PET-OMAD-S (machine-learned potential) gives HfMo3N4 in P-3m1 a cell volume per atom of 10.2 Å^3/atom.
GFN1-xTB (tight binding) predicts that face-centered cubic Rh has a cell volume per atom of 14.2 Å^3/atom. In the lab, it shows a volume of 13.75 Å³/atom (diffraction).